Relaxed structures from a DFT study of Au on Mo's site in MoSe2 (P63/mmc)

They can include metastable forms and reference structures, such as a clean host or a free molecule. Learned potentials proposed many of the starting structures, and made any amorphous part.

A periodic cell (AuMo17Se36, charge -1), relaxed in r2SCAN+rVV10 with forces of up to 0.12 eV/Å left:
54
Lattice="9.916 0 0 4.958 8.5875 0 0 0 13.0926" pbc="T T T"
Se 4.954 0.919 1.52
Se 1.813 0.941 1.612
Se 8.092 0.947 1.591
Se 3.325 3.853 1.622
Se 6.632 3.851 1.629
Se 9.875 3.856 1.633
Se 11.535 6.636 1.614
Se 4.97 6.722 1.622
Se 8.304 6.694 1.562
Au 9.891 1.331 3.252
Mo 3.453 1.935 3.272
Mo 6.45 1.933 3.271
Mo 4.977 4.81 3.273
Mo 11.594 4.771 3.285
Mo 8.26 4.886 3.279
Mo 6.737 7.596 3.268
Mo 9.897 7.643 3.274
Mo 13.14 7.597 3.267
Se 1.793 0.957 4.913
Se 8.109 0.961 4.928
Se 6.629 3.848 4.918
Se 3.333 3.851 4.932
Se 11.542 6.649 4.935
Se 4.969 6.727 4.917
Se 4.953 0.919 5.022
Se 9.878 3.884 4.952
Se 8.297 6.704 4.986
Se 11.567 4.778 8.149
Se 3.306 1.922 8.159
Se 6.611 1.922 8.159
Se 9.915 1.92 8.152
Se 4.958 4.786 8.151
Se 8.265 4.781 8.151
Se 6.609 7.644 8.157
Se 9.919 7.643 8.158
Se 13.221 7.643 8.154
Mo 1.655 0.97 9.814
Mo 4.961 0.968 9.815
Mo 8.268 0.968 9.814
Mo 3.308 3.834 9.813
Mo 6.614 3.836 9.814
Mo 9.919 3.832 9.812
Mo 4.961 6.694 9.814
Mo 8.267 6.689 9.813
Mo 11.574 6.687 9.814
Se 3.305 1.922 11.471
Se 6.612 1.921 11.47
Se 9.916 1.92 11.475
Se 4.958 4.784 11.475
Se 8.265 4.779 11.475
Se 11.566 4.777 11.476
Se 6.611 7.643 11.47
Se 9.919 7.639 11.469
Se 13.22 7.643 11.473

A periodic cell (AuMo17Se36, charge -1, atomic moments summing to 1.8 μB), relaxed in r2SCAN+rVV10 with forces of up to 0.13 eV/Å left:
54
Lattice="9.916 0 0 4.958 8.5875 0 0 0 13.0926" pbc="T T T"
Se 4.978 0.903 1.485
Se 1.847 0.92 1.596
Se 8.106 0.969 1.609
Se 3.27 3.825 1.645
Se 6.621 3.85 1.629
Se 9.906 3.884 1.642
Se 4.961 6.697 1.632
Se 8.307 6.683 1.573
Se 11.543 6.696 1.569
Au 9.921 1.33 3.244
Mo 3.498 1.874 3.268
Mo 6.428 1.919 3.271
Mo 4.95 4.779 3.273
Mo 8.24 4.863 3.287
Mo 11.547 4.88 3.28
Mo 6.721 7.576 3.267
Mo 13.133 7.595 3.268
Mo 9.926 7.655 3.274
Se 1.821 0.938 4.918
Se 8.126 0.985 4.911
Se 3.273 3.821 4.902
Se 6.613 3.847 4.924
Se 9.903 3.916 4.95
Se 4.961 6.702 4.907
Se 8.299 6.702 4.978
Se 11.549 6.706 4.978
Se 4.973 0.905 5.056
Se 8.264 4.78 8.149
Se 11.565 4.78 8.148
Se 3.306 1.921 8.158
Se 6.611 1.921 8.159
Se 9.916 1.921 8.154
Se 4.956 4.785 8.151
Se 6.608 7.641 8.156
Se 9.916 7.642 8.158
Se 13.221 7.645 8.154
Mo 1.656 0.969 9.814
Mo 4.962 0.968 9.816
Mo 8.27 0.97 9.814
Mo 3.309 3.835 9.814
Mo 6.614 3.836 9.814
Mo 9.919 3.835 9.814
Mo 4.96 6.693 9.815
Mo 8.266 6.689 9.813
Mo 11.574 6.689 9.813
Se 3.304 1.92 11.472
Se 6.612 1.921 11.472
Se 9.916 1.921 11.474
Se 4.956 4.783 11.477
Se 8.264 4.779 11.477
Se 11.566 4.779 11.478
Se 6.609 7.642 11.472
Se 9.917 7.638 11.47
Se 13.219 7.643 11.473

A periodic cell (AuMo17Se36, charge +1), relaxed in r2SCAN+rVV10 with forces of up to 0.10 eV/Å left:
54
Lattice="9.916 0 0 4.958 8.5875 0 0 0 13.0926" pbc="T T T"
Se 1.902 0.857 1.489
Se 4.965 0.889 1.476
Se 8.047 0.911 1.525
Se 3.271 3.837 1.632
Se 6.644 3.854 1.642
Se 8.329 6.609 1.58
Se 11.525 6.635 1.584
Se 4.957 6.684 1.597
Se 9.91 3.771 1.77
Au 9.927 1.403 3.049
Mo 3.484 1.89 3.235
Mo 6.428 1.92 3.24
Mo 6.717 7.6 3.211
Mo 13.132 7.609 3.232
Mo 4.957 4.773 3.268
Mo 11.57 4.838 3.323
Mo 9.927 7.638 3.274
Mo 8.218 4.856 3.386
Se 1.753 0.98 4.825
Se 8.197 1.021 4.823
Se 3.298 3.809 4.924
Se 4.963 6.733 4.874
Se 4.965 0.909 5.022
Se 6.58 3.829 4.961
Se 11.567 6.713 4.971
Se 8.261 6.769 4.987
Se 9.87 4.021 5.07
Se 9.917 1.914 8.149
Se 4.956 4.786 8.146
Se 8.26 4.779 8.147
Se 11.57 4.779 8.148
Se 13.221 7.645 8.148
Se 3.303 1.917 8.152
Se 6.613 1.917 8.15
Se 6.607 7.646 8.151
Se 9.918 7.64 8.152
Mo 1.654 0.967 9.811
Mo 4.963 0.966 9.804
Mo 8.269 0.967 9.809
Mo 3.31 3.832 9.805
Mo 6.611 3.833 9.804
Mo 9.919 3.827 9.801
Mo 4.96 6.693 9.806
Mo 8.265 6.689 9.803
Mo 11.575 6.688 9.805
Se 3.309 1.921 11.458
Se 6.609 1.921 11.458
Se 9.916 1.918 11.469
Se 4.957 4.781 11.464
Se 8.264 4.776 11.46
Se 11.566 4.775 11.463
Se 6.611 7.636 11.462
Se 9.918 7.636 11.456
Se 13.219 7.639 11.463

A periodic cell (AuMo17Se36, charge +1, atomic moments summing to 1.6 μB), relaxed in r2SCAN+rVV10:
54
Lattice="9.916 0 0 4.958 8.5875 0 0 0 13.0926" pbc="T T T"
Se 8.301 6.7 1.539
Se 1.746 0.836 1.594
Se 4.992 0.948 1.581
Se 3.28 3.806 1.634
Se 6.593 3.819 1.614
Se 9.867 3.961 1.595
Se 4.954 6.656 1.61
Se 11.569 6.716 1.57
Se 8.3 0.965 1.7
Mo 3.37 1.844 3.273
Mo 6.547 1.935 3.281
Au 10.365 2.167 3.264
Mo 4.952 4.766 3.274
Mo 8.173 4.889 3.274
Mo 11.545 4.874 3.27
Mo 6.665 7.49 3.271
Mo 9.932 7.643 3.273
Mo 13.208 7.553 3.274
Se 1.734 0.84 4.945
Se 8.288 0.961 4.863
Se 3.277 3.804 4.91
Se 6.593 3.824 4.939
Se 9.866 3.954 4.941
Se 4.953 6.657 4.936
Se 4.982 0.945 4.969
Se 8.3 6.701 5.006
Se 11.569 6.713 4.976
Se 3.309 1.91 8.161
Se 6.619 1.909 8.159
Se 9.92 1.911 8.16
Se 4.958 4.77 8.162
Se 8.265 4.772 8.164
Se 11.573 4.774 8.161
Se 6.612 7.635 8.166
Se 9.923 7.639 8.166
Se 13.226 7.639 8.16
Mo 1.66 0.962 9.819
Mo 4.969 0.964 9.817
Mo 8.273 0.961 9.818
Mo 3.311 3.821 9.818
Mo 6.616 3.82 9.818
Mo 9.925 3.822 9.818
Mo 4.962 6.684 9.818
Mo 8.272 6.686 9.818
Mo 11.58 6.687 9.819
Se 3.311 1.91 11.476
Se 6.619 1.909 11.477
Se 9.92 1.911 11.477
Se 4.958 4.77 11.475
Se 8.265 4.771 11.471
Se 11.573 4.773 11.475
Se 6.612 7.634 11.472
Se 9.924 7.638 11.47
Se 13.227 7.639 11.477

A periodic cell (AuMo17Se36, charge -3), relaxed in r2SCAN+rVV10:
54
Lattice="9.916 0 0 4.958 8.5875 0 0 0 13.0926" pbc="T T T"
Se 4.981 0.906 1.484
Se 1.806 0.927 1.619
Se 8.128 0.957 1.623
Se 3.269 3.807 1.641
Se 6.611 3.837 1.624
Se 9.905 3.882 1.612
Se 4.959 6.678 1.631
Se 8.293 6.683 1.573
Se 11.538 6.692 1.555
Au 9.913 1.244 3.292
Mo 3.487 1.857 3.273
Mo 6.43 1.909 3.276
Mo 4.946 4.772 3.272
Mo 8.269 4.851 3.261
Mo 11.541 4.877 3.267
Mo 6.717 7.547 3.279
Mo 13.117 7.543 3.277
Mo 9.919 7.65 3.271
Se 1.818 0.913 4.941
Se 8.11 0.948 4.942
Se 3.265 3.809 4.899
Se 6.62 3.841 4.91
Se 9.908 3.85 4.9
Se 4.959 6.672 4.924
Se 8.3 6.67 4.968
Se 11.534 6.684 4.988
Se 4.973 0.902 5.063
Se 4.957 4.77 8.148
Se 8.263 4.766 8.149
Se 11.563 4.766 8.149
Se 3.305 1.911 8.159
Se 6.612 1.906 8.161
Se 9.917 1.911 8.157
Se 6.606 7.622 8.158
Se 9.916 7.628 8.161
Se 13.22 7.632 8.155
Mo 1.659 0.95 9.817
Mo 4.958 0.956 9.82
Mo 8.268 0.957 9.82
Mo 3.306 3.823 9.82
Mo 6.61 3.82 9.82
Mo 9.914 3.827 9.822
Mo 4.956 6.675 9.82
Mo 8.261 6.671 9.82
Mo 11.572 6.671 9.82
Se 3.304 1.91 11.481
Se 6.611 1.908 11.483
Se 9.92 1.908 11.482
Se 4.957 4.77 11.492
Se 8.259 4.767 11.491
Se 11.565 4.768 11.491
Se 6.607 7.628 11.481
Se 9.917 7.628 11.48
Se 13.219 7.634 11.482

A periodic cell (AuMo17Se36, charge -3, atomic moments summing to 1.6 μB), relaxed in r2SCAN+rVV10:
54
Lattice="9.916 0 0 4.958 8.5875 0 0 0 13.0926" pbc="T T T"
Se 9.867 3.983 1.539
Se 8.283 6.707 1.545
Se 1.745 0.833 1.552
Se 4.965 0.933 1.557
Se 3.294 3.807 1.643
Se 6.626 3.796 1.639
Se 4.948 6.681 1.637
Se 11.563 6.712 1.578
Se 8.259 0.954 1.661
Mo 3.395 1.836 3.273
Mo 6.518 1.846 3.27
Au 10.476 2.238 3.269
Mo 4.959 4.763 3.272
Mo 8.229 4.915 3.268
Mo 11.555 4.878 3.271
Mo 6.688 7.521 3.276
Mo 9.902 7.641 3.273
Mo 13.157 7.582 3.279
Se 8.252 0.948 4.895
Se 3.292 3.808 4.901
Se 6.63 3.795 4.898
Se 4.948 6.675 4.918
Se 1.746 0.833 4.998
Se 4.968 0.934 4.987
Se 9.865 3.975 4.996
Se 8.286 6.701 5
Se 11.559 6.706 4.969
Se 13.228 7.644 8.147
Se 3.309 1.906 8.153
Se 6.618 1.908 8.152
Se 9.919 1.911 8.156
Se 4.957 4.771 8.152
Se 8.264 4.77 8.156
Se 11.571 4.774 8.154
Se 6.608 7.633 8.155
Se 9.916 7.639 8.16
Mo 1.662 0.957 9.818
Mo 4.966 0.962 9.821
Mo 8.269 0.958 9.819
Mo 3.308 3.817 9.819
Mo 6.612 3.818 9.818
Mo 9.921 3.827 9.82
Mo 4.958 6.68 9.819
Mo 8.263 6.68 9.819
Mo 11.58 6.687 9.816
Se 3.308 1.907 11.486
Se 6.622 1.907 11.49
Se 9.919 1.911 11.482
Se 4.958 4.769 11.485
Se 8.261 4.77 11.481
Se 11.572 4.776 11.482
Se 6.61 7.635 11.481
Se 9.921 7.631 11.477
Se 13.226 7.641 11.486

A periodic cell (AuMo17Se36, charge -2, atomic moments summing to 0.9 μB), relaxed in r2SCAN+rVV10:
54
Lattice="9.916 0 0 4.958 8.5875 0 0 0 13.0926" pbc="T T T"
Se 4.973 0.912 1.51
Se 1.821 0.931 1.599
Se 8.119 0.964 1.605
Se 3.293 3.834 1.631
Se 6.606 3.853 1.618
Se 9.898 3.857 1.624
Se 4.965 6.709 1.628
Se 8.304 6.672 1.572
Se 11.542 6.667 1.575
Au 9.914 1.296 3.261
Mo 3.466 1.908 3.27
Mo 6.45 1.938 3.271
Mo 4.954 4.796 3.27
Mo 8.243 4.841 3.272
Mo 11.564 4.837 3.276
Mo 6.739 7.579 3.269
Mo 9.919 7.633 3.27
Mo 13.124 7.583 3.268
Se 1.809 0.938 4.929
Se 8.126 0.973 4.923
Se 3.296 3.834 4.914
Se 6.607 3.853 4.922
Se 9.901 3.864 4.933
Se 4.965 6.711 4.913
Se 4.968 0.909 5.03
Se 8.302 6.675 4.969
Se 11.546 6.674 4.966
Se 4.956 4.781 8.149
Se 8.265 4.774 8.149
Se 11.565 4.774 8.148
Se 3.307 1.917 8.158
Se 6.612 1.916 8.16
Se 9.917 1.916 8.152
Se 6.609 7.636 8.156
Se 9.917 7.637 8.158
Se 13.221 7.639 8.154
Mo 1.656 0.962 9.815
Mo 4.961 0.963 9.817
Mo 8.269 0.964 9.816
Mo 3.307 3.83 9.815
Mo 6.612 3.83 9.815
Mo 9.918 3.829 9.816
Mo 4.959 6.687 9.816
Mo 8.265 6.681 9.815
Mo 11.573 6.68 9.815
Se 3.306 1.916 11.475
Se 6.613 1.917 11.475
Se 9.918 1.915 11.478
Se 4.957 4.779 11.481
Se 8.263 4.773 11.482
Se 11.565 4.773 11.482
Se 6.61 7.637 11.474
Se 9.917 7.633 11.473
Se 13.22 7.639 11.476

A periodic cell (AuMo17Se36, charge -2, atomic moments summing to 2.5 μB), relaxed in r2SCAN+rVV10:
54
Lattice="9.916 0 0 4.958 8.5875 0 0 0 13.0926" pbc="T T T"
Se 4.977 0.914 1.514
Se 1.846 0.909 1.552
Se 8.107 0.968 1.567
Se 3.265 3.81 1.647
Se 6.604 3.844 1.623
Se 9.907 3.873 1.616
Se 4.96 6.71 1.636
Se 8.3 6.675 1.58
Se 11.56 6.696 1.577
Au 9.932 1.339 3.261
Mo 3.466 1.845 3.271
Mo 6.455 1.912 3.267
Mo 4.946 4.783 3.269
Mo 8.237 4.841 3.274
Mo 11.535 4.869 3.271
Mo 6.723 7.598 3.269
Mo 9.932 7.643 3.271
Mo 13.142 7.625 3.271
Se 3.266 3.811 4.894
Se 6.602 3.842 4.916
Se 9.905 3.88 4.937
Se 4.96 6.71 4.904
Se 1.841 0.912 4.982
Se 4.983 0.914 5.026
Se 8.113 0.969 4.969
Se 8.298 6.678 4.962
Se 11.561 6.694 4.965
Se 11.566 4.773 8.148
Se 13.217 7.641 8.149
Se 3.306 1.913 8.155
Se 6.612 1.914 8.158
Se 9.917 1.915 8.156
Se 4.956 4.779 8.155
Se 8.265 4.774 8.151
Se 6.61 7.637 8.153
Se 9.915 7.639 8.159
Mo 1.659 0.957 9.816
Mo 4.96 0.964 9.818
Mo 8.266 0.958 9.816
Mo 3.304 3.824 9.815
Mo 6.615 3.828 9.816
Mo 9.919 3.831 9.816
Mo 4.957 6.692 9.816
Mo 8.262 6.682 9.815
Mo 11.574 6.682 9.815
Se 3.303 1.911 11.479
Se 6.614 1.913 11.478
Se 9.917 1.915 11.475
Se 4.955 4.778 11.476
Se 8.264 4.773 11.479
Se 11.567 4.773 11.481
Se 6.611 7.637 11.479
Se 9.917 7.633 11.471
Se 13.218 7.639 11.478

A periodic cell (AuMo17Se36, atomic moments summing to 0.9 μB), relaxed in r2SCAN+rVV10 with forces of up to 0.15 eV/Å left:
54
Lattice="9.916 0 0 4.958 8.5875 0 0 0 13.0926" pbc="T T T"
Se 1.909 0.863 1.5
Se 4.964 0.896 1.5
Se 8.028 0.907 1.521
Se 3.285 3.849 1.636
Se 6.621 3.87 1.63
Se 8.331 6.614 1.583
Se 11.519 6.621 1.588
Se 4.963 6.701 1.601
Se 9.904 3.727 1.792
Au 9.921 1.349 3.061
Mo 3.466 1.918 3.244
Mo 6.444 1.948 3.247
Mo 6.724 7.602 3.218
Mo 13.126 7.608 3.232
Mo 4.952 4.798 3.271
Mo 11.577 4.827 3.334
Mo 9.924 7.628 3.277
Mo 8.215 4.836 3.358
Se 1.753 0.985 4.831
Se 8.192 1.028 4.825
Se 3.319 3.823 4.932
Se 4.966 6.748 4.878
Se 4.965 0.912 5.006
Se 6.572 3.842 4.956
Se 8.272 6.739 4.98
Se 11.564 6.713 4.973
Se 9.884 3.977 5.058
Se 3.304 1.917 8.149
Se 6.612 1.919 8.149
Se 9.916 1.915 8.147
Se 4.956 4.787 8.143
Se 8.262 4.779 8.14
Se 11.568 4.779 8.139
Se 6.607 7.644 8.149
Se 9.917 7.642 8.146
Se 13.221 7.645 8.146
Mo 1.656 0.968 9.808
Mo 4.963 0.967 9.804
Mo 8.269 0.968 9.807
Mo 3.31 3.834 9.802
Mo 6.613 3.835 9.803
Mo 9.92 3.831 9.799
Mo 4.961 6.695 9.805
Mo 8.268 6.689 9.801
Mo 11.574 6.689 9.802
Se 3.308 1.921 11.459
Se 6.609 1.921 11.459
Se 9.916 1.92 11.464
Se 4.956 4.782 11.462
Se 8.265 4.776 11.46
Se 11.565 4.776 11.46
Se 6.613 7.638 11.461
Se 9.917 7.636 11.457
Se 13.217 7.641 11.463

A periodic cell (AuMo17Se36, atomic moments summing to 2.6 μB), relaxed in r2SCAN+rVV10:
54
Lattice="9.916 0 0 4.958 8.5875 0 0 0 13.0926" pbc="T T T"
Se 1.834 0.889 1.536
Se 4.974 0.92 1.539
Se 8.111 0.932 1.542
Se 6.627 3.851 1.641
Se 4.959 6.679 1.611
Se 8.306 6.67 1.581
Se 11.536 6.659 1.589
Se 3.267 3.832 1.653
Se 9.898 3.846 1.685
Au 9.917 1.371 3.159
Mo 3.415 1.881 3.26
Mo 6.503 1.914 3.262
Mo 4.952 4.787 3.277
Mo 8.269 4.862 3.311
Mo 11.541 4.858 3.329
Mo 6.697 7.582 3.252
Mo 9.924 7.641 3.279
Mo 13.153 7.601 3.251
Se 1.747 0.947 4.904
Se 8.193 0.997 4.901
Se 3.293 3.817 4.927
Se 6.614 3.834 4.928
Se 4.958 6.705 4.907
Se 4.967 0.929 4.991
Se 9.908 3.978 5.022
Se 8.279 6.723 4.979
Se 11.573 6.737 4.979
Se 3.304 1.919 8.159
Se 6.612 1.919 8.16
Se 9.916 1.919 8.158
Se 4.957 4.783 8.156
Se 8.262 4.78 8.157
Se 11.567 4.78 8.154
Se 6.608 7.643 8.16
Se 9.915 7.642 8.162
Se 13.223 7.645 8.158
Mo 1.655 0.968 9.817
Mo 4.961 0.968 9.815
Mo 8.269 0.969 9.817
Mo 3.308 3.833 9.814
Mo 6.613 3.833 9.816
Mo 9.919 3.832 9.815
Mo 4.96 6.691 9.817
Mo 8.265 6.689 9.816
Mo 11.574 6.69 9.814
Se 3.307 1.921 11.47
Se 6.61 1.921 11.47
Se 9.917 1.92 11.476
Se 4.956 4.78 11.475
Se 8.264 4.778 11.476
Se 11.567 4.779 11.474
Se 6.61 7.64 11.472
Se 9.917 7.64 11.469
Se 13.22 7.642 11.473

A periodic cell (AuMo17Se36, charge +1), relaxed in r2SCAN+rVV10:
54
Lattice="9.916 0 0 4.958 8.5875 0 0 0 13.0926" pbc="T T T"
Se 1.922 0.823 1.485
Se 5.008 0.918 1.547
Se 8.148 0.985 1.564
Se 3.256 3.824 1.645
Se 6.583 3.875 1.619
Se 8.338 6.624 1.566
Se 4.96 6.702 1.609
Se 11.564 6.656 1.601
Se 9.888 3.823 1.702
Au 10.032 1.399 3.122
Mo 6.745 7.576 3.231
Mo 3.415 1.879 3.252
Mo 6.511 1.984 3.263
Mo 4.938 4.795 3.275
Mo 8.182 4.833 3.33
Mo 11.513 4.828 3.327
Mo 9.945 7.624 3.274
Mo 13.172 7.645 3.251
Se 1.821 0.888 4.912
Se 8.262 1.068 4.855
Se 3.28 3.803 4.924
Se 4.968 6.737 4.893
Se 4.993 0.926 4.973
Se 6.556 3.863 4.966
Se 9.877 3.986 5.03
Se 8.293 6.713 4.992
Se 11.593 6.724 4.958
Se 11.562 4.774 8.149
Se 3.3 1.91 8.154
Se 6.607 1.913 8.152
Se 9.914 1.909 8.151
Se 4.947 4.779 8.151
Se 8.255 4.772 8.152
Se 6.603 7.635 8.156
Se 9.914 7.635 8.154
Se 13.215 7.639 8.15
Mo 1.651 0.959 9.812
Mo 4.959 0.96 9.807
Mo 8.265 0.962 9.81
Mo 3.301 3.825 9.806
Mo 6.605 3.827 9.808
Mo 9.914 3.823 9.806
Mo 4.952 6.687 9.81
Mo 8.262 6.682 9.807
Mo 11.569 6.684 9.809
Se 3.304 1.914 11.462
Se 6.606 1.914 11.462
Se 9.913 1.912 11.469
Se 4.947 4.775 11.466
Se 8.258 4.77 11.463
Se 11.56 4.771 11.466
Se 6.606 7.63 11.463
Se 9.913 7.633 11.462
Se 13.213 7.637 11.467

A periodic cell (AuMo17Se36, charge +1), relaxed in r2SCAN+rVV10:
54
Lattice="9.916 0 0 4.958 8.5875 0 0 0 13.0926" pbc="T T T"
Se 8.3 6.707 1.507
Se 1.749 0.836 1.593
Se 8.248 0.931 1.635
Se 4.99 0.95 1.595
Se 3.293 3.811 1.633
Se 6.613 3.805 1.617
Se 9.866 3.979 1.589
Se 4.949 6.672 1.612
Se 11.573 6.709 1.589
Mo 3.364 1.849 3.271
Mo 6.577 1.903 3.28
Au 10.402 2.194 3.262
Mo 4.969 4.771 3.273
Mo 8.16 4.937 3.274
Mo 11.545 4.859 3.27
Mo 6.692 7.46 3.27
Mo 9.909 7.634 3.273
Mo 13.204 7.589 3.275
Se 1.737 0.839 4.942
Se 8.23 0.924 4.933
Se 3.292 3.809 4.91
Se 6.613 3.808 4.934
Se 9.866 3.972 4.947
Se 4.95 6.671 4.934
Se 4.98 0.948 4.955
Se 8.298 6.708 5.037
Se 11.572 6.705 4.957
Se 3.309 1.909 8.161
Se 6.616 1.91 8.16
Se 9.92 1.91 8.159
Se 4.958 4.77 8.162
Se 8.265 4.771 8.165
Se 11.573 4.774 8.16
Se 6.611 7.636 8.167
Se 9.923 7.639 8.166
Se 13.226 7.637 8.161
Mo 1.66 0.962 9.82
Mo 4.967 0.964 9.818
Mo 8.272 0.96 9.818
Mo 3.311 3.821 9.819
Mo 6.615 3.82 9.819
Mo 9.925 3.822 9.817
Mo 4.961 6.683 9.818
Mo 8.271 6.685 9.818
Mo 11.58 6.685 9.819
Se 3.31 1.91 11.477
Se 6.617 1.909 11.476
Se 9.919 1.912 11.478
Se 4.958 4.77 11.475
Se 8.266 4.771 11.47
Se 11.572 4.773 11.476
Se 6.611 7.634 11.472
Se 9.924 7.637 11.471
Se 13.225 7.636 11.477

A periodic cell (AuMo17Se36, charge -2, atomic moments summing to 0.9 μB), relaxed in r2SCAN+rVV10 with forces of up to 0.11 eV/Å left:
54
Lattice="9.916 0 0 4.958 8.5875 0 0 0 13.0926" pbc="T T T"
Se 4.948 0.952 1.523
Se 9.872 3.977 1.504
Se 3.268 3.857 1.62
Se 6.555 3.878 1.598
Se 8.251 6.748 1.568
Se 4.935 6.764 1.65
Se 11.532 6.755 1.555
Se 1.725 1.017 1.685
Se 8.156 1.047 1.686
Mo 8.208 4.865 3.21
Mo 11.531 4.895 3.22
Mo 3.438 1.937 3.286
Mo 6.422 1.978 3.284
Mo 4.92 4.83 3.264
Mo 6.703 7.615 3.305
Mo 13.091 7.618 3.297
Mo 9.897 7.668 3.265
Au 9.886 1.344 3.422
Se 9.884 3.799 4.787
Se 3.248 3.876 4.896
Se 6.586 3.9 4.908
Se 4.935 6.726 4.933
Se 1.845 0.92 5.017
Se 4.941 0.939 5.042
Se 8.03 0.953 5.003
Se 8.294 6.661 4.954
Se 11.497 6.676 4.967
Se 3.304 1.918 8.173
Se 6.604 1.917 8.174
Se 9.911 1.917 8.162
Se 4.951 4.779 8.161
Se 8.26 4.772 8.163
Se 11.557 4.773 8.163
Se 6.604 7.632 8.169
Se 9.911 7.637 8.172
Se 13.214 7.637 8.167
Mo 1.651 0.962 9.824
Mo 4.956 0.962 9.832
Mo 8.264 0.965 9.826
Mo 3.302 3.83 9.828
Mo 6.606 3.83 9.828
Mo 9.91 3.828 9.832
Mo 4.953 6.685 9.828
Mo 8.26 6.681 9.829
Mo 11.566 6.681 9.83
Se 3.298 1.915 11.488
Se 6.609 1.915 11.488
Se 9.912 1.913 11.489
Se 4.951 4.781 11.495
Se 8.255 4.774 11.496
Se 11.56 4.774 11.496
Se 6.602 7.639 11.486
Se 9.911 7.633 11.488
Se 13.216 7.641 11.488

A periodic cell (AuMo17Se36, charge -3), relaxed in r2SCAN+rVV10:
54
Lattice="9.916 0 0 4.958 8.5875 0 0 0 13.0926" pbc="T T T"
Se 4.985 0.92 1.495
Se 9.907 3.935 1.547
Se 3.279 3.812 1.638
Se 6.606 3.845 1.618
Se 4.965 6.7 1.646
Se 8.286 6.718 1.575
Se 11.554 6.73 1.552
Se 1.774 0.965 1.674
Se 8.169 0.995 1.669
Mo 8.272 4.861 3.233
Mo 11.544 4.89 3.24
Mo 3.493 1.866 3.288
Mo 6.434 1.924 3.286
Mo 4.95 4.785 3.273
Mo 6.719 7.561 3.303
Mo 13.122 7.555 3.296
Mo 9.926 7.662 3.273
Au 9.919 1.263 3.385
Se 9.915 3.81 4.825
Se 3.261 3.826 4.894
Se 6.632 3.859 4.906
Se 4.963 6.672 4.94
Se 1.861 0.896 4.997
Se 8.078 0.934 4.985
Se 8.318 6.657 4.965
Se 11.528 6.672 4.987
Se 4.98 0.912 5.074
Se 3.295 1.911 8.167
Se 6.598 1.908 8.169
Se 9.905 1.912 8.162
Se 4.944 4.769 8.154
Se 8.252 4.765 8.155
Se 11.55 4.767 8.156
Se 6.595 7.621 8.165
Se 9.904 7.628 8.168
Se 13.208 7.632 8.162
Mo 1.647 0.952 9.822
Mo 4.945 0.956 9.828
Mo 8.255 0.96 9.825
Mo 3.294 3.823 9.826
Mo 6.599 3.821 9.826
Mo 9.901 3.827 9.831
Mo 4.944 6.673 9.826
Mo 8.251 6.67 9.828
Mo 11.559 6.673 9.827
Se 3.291 1.91 11.489
Se 6.599 1.909 11.49
Se 9.907 1.908 11.488
Se 4.944 4.771 11.499
Se 8.246 4.768 11.499
Se 11.553 4.768 11.497
Se 6.594 7.629 11.486
Se 9.905 7.629 11.488
Se 13.209 7.636 11.487

A periodic cell (AuMo17Se36, charge -1, atomic moments summing to 1.8 μB), relaxed in r2SCAN+rVV10 with forces of up to 0.11 eV/Å left:
54
Lattice="9.916 0 0 4.958 8.5875 0 0 0 13.0926" pbc="T T T"
Se 1.877 0.886 1.523
Se 4.978 0.896 1.464
Se 8.068 0.931 1.541
Se 3.255 3.825 1.649
Se 6.63 3.851 1.637
Se 8.319 6.645 1.578
Se 4.957 6.679 1.605
Se 11.533 6.659 1.573
Se 9.907 3.806 1.73
Au 9.919 1.349 3.115
Mo 3.494 1.859 3.243
Mo 6.426 1.91 3.248
Mo 6.715 7.58 3.232
Mo 13.139 7.596 3.238
Mo 4.949 4.778 3.267
Mo 8.244 4.858 3.328
Mo 11.541 4.874 3.315
Mo 9.927 7.654 3.27
Se 1.755 0.978 4.848
Se 8.18 1.018 4.848
Se 3.279 3.805 4.902
Se 6.597 3.832 4.927
Se 4.96 6.711 4.885
Se 4.971 0.91 5.04
Se 9.897 3.977 5.042
Se 8.276 6.734 4.97
Se 11.568 6.733 4.974
Se 3.304 1.919 8.149
Se 6.613 1.92 8.149
Se 9.917 1.918 8.145
Se 4.956 4.784 8.142
Se 8.262 4.78 8.142
Se 11.569 4.779 8.141
Se 6.607 7.644 8.147
Se 9.917 7.641 8.149
Se 13.223 7.646 8.145
Mo 1.655 0.967 9.807
Mo 4.962 0.967 9.805
Mo 8.27 0.968 9.807
Mo 3.308 3.833 9.805
Mo 6.612 3.835 9.805
Mo 9.919 3.832 9.802
Mo 4.96 6.691 9.805
Mo 8.265 6.687 9.803
Mo 11.574 6.688 9.803
Se 3.307 1.921 11.461
Se 6.611 1.922 11.46
Se 9.917 1.92 11.468
Se 4.956 4.781 11.467
Se 8.265 4.777 11.466
Se 11.566 4.778 11.466
Se 6.611 7.639 11.462
Se 9.917 7.637 11.457
Se 13.22 7.641 11.463
